## IrSi3 in P63mc
LAK results
volume: 15.6 Å³ per atom
experimental value: volume = 13.57 Å³/atom (diffraction)

## PbAlO(BO3) in Pnma
PBE+D3 results
volume: 11.6 Å³ per atom
experimental value: volume = 11.33 Å³/atom (diffraction)

## scheelite-type BaMoO4
revTPSS results
volume: 16.8 Å³ per atom
experimental value: volume = 16.67 Å³/atom (298 K, diffraction)

## NaCl-type NdN
rev-vdW-DF2 results
volume: 17.0 Å³ per atom
experimental value: volume = 16.90 Å³/atom (diffraction)

## defect chalcopyrite ZnGa2S4
r²SCANh results
volume: 20.9 Å³ per atom

## rock-salt GdN
HSE06 hybrid DFT results
volume: 15.4 Å³ per atom
experimental value: volume = 15.62 Å³/atom (diffraction)

## portlandite Ca(OH)2
DFT (PBEsol) results
volume: 10.5 Å³ per atom
experimental value: volume = 10.84 Å³/atom (83 K, diffraction)

## ErAu in Pm-3m
MACE-MPA-0 (a learned potential that was trained on PBE), at its own relaxed structure and not DFT's results
volume: 22.8 Å³ per atom
experimental value: volume = 22.08 Å³/atom (diffraction)

## FeSb2O4 in P42/mbc
optB86b-vdW results
volume: 15.3 Å³ per atom
experimental value: volume = 15.58 Å³/atom (diffraction)

## δ-TiH2 in Fm-3m
PET-OMATPES (a learned potential that was trained on r²SCAN), at its own relaxed structure and not DFT's results
volume: 7.1 Å³ per atom
experimental value: volume = 7.25 Å³/atom (diffraction)

## Tl4CdI6 in P4/mnc
AM05 results
volume: 37.9 Å³ per atom
experimental value: volume = 37.20 Å³/atom (293 K, diffraction)

## natrotantite (Na2Ta4O11)
revPBE+D3 results
volume: 12.1 Å³ per atom
experimental value: volume = 11.99 Å³/atom (diffraction)

## Dy4GaSbS9 in Aea2
optB86b-vdW results
volume: 21.5 Å³ per atom
experimental value: volume = 21.73 Å³/atom (293 K, diffraction)

## normal spinel ZnFe2O4
r²SCAN+U results
volume: 10.8 Å³ per atom
experimental value: volume = 10.74 Å³/atom (diffraction)

## LaOBr in P4/nmm
MS2 results
volume: 21.5 Å³ per atom
experimental value: volume = 21.31 Å³/atom (diffraction)

## demicheleite-(I) (BiSI)
BEEF-vdW results
volume: 35.6 Å³ per atom
experimental value: volume = 29.62 Å³/atom (diffraction)

## Y3Ga5O12 in Ia-3d
r²SCAN+D3 results
volume: 11.5 Å³ per atom
experimental value: volume = 11.55 Å³/atom (diffraction)

## K3Ta2AsSe11 in Cc
DFT (PBEsol) results
volume: 27.3 Å³ per atom
experimental value: volume = 27.78 Å³/atom (diffraction)

## SnF4 in I4/mmm
PET-OMat (a learned potential that was trained on PBE), at its own relaxed structure and not DFT's results
volume: 14.9 Å³ per atom
experimental value: volume = 13.01 Å³/atom (diffraction)

## Zr5Pb3 in P63/mcm
HSE06+D3 results
volume: 22.1 Å³ per atom
experimental value: volume = 23.04 Å³/atom (diffraction)

## B3 AlAs
HSE06 hybrid DFT results
volume: 22.9 Å³ per atom
experimental value: volume = 22.67 Å³/atom (diffraction)

## beta-Na2S2 in P63/mmc
r2SCAN meta-GGA results
volume: 22.1 Å³ per atom
experimental value: Na2S2 (R-3m): volume = 26.23 Å³/atom (diffraction)

## beta-AgI in P63mc
PBE0 results
volume: 36.2 Å³ per atom
experimental value: volume = 34.03 Å³/atom (diffraction)

## cubic BAs
AM05 results
volume: 13.5 Å³ per atom
experimental value: volume = 13.63 Å³/atom (diffraction)

## wurtzite ZnO in P63mc
rev-vdW-DF2 results
volume: 12.1 Å³ per atom
experimental value: volume = 11.80 Å³/atom (diffraction)

## half-Heusler TiNiSn in F-43m
B3LYP results
volume: 17.6 Å³ per atom
experimental value: volume = 17.47 Å³/atom (diffraction)

## ScSI in Pmmn
optB88-vdW results
volume: 29.6 Å³ per atom

## BaCuSeF in P4/nmm
r²SCANh results
volume: 20.4 Å³ per atom

## Cr2(SO4)3 in R-3
B3LYP results
volume: 12.9 Å³ per atom
experimental value: volume = 12.30 Å³/atom (diffraction)

## AlB2-type HfB2 in P6/mmm
PET-OMat (a learned potential that was trained on PBE), at its own relaxed structure and not DFT's results
volume: 9.9 Å³ per atom
experimental value: volume = 9.90 Å³/atom (diffraction)

## CaZnOS in P63mc
RPBE results
volume: 18.4 Å³ per atom

## CsCl-type TmAu in Pm-3m
HSEsol results
volume: 21.4 Å³ per atom
experimental value: volume = 21.80 Å³/atom (diffraction)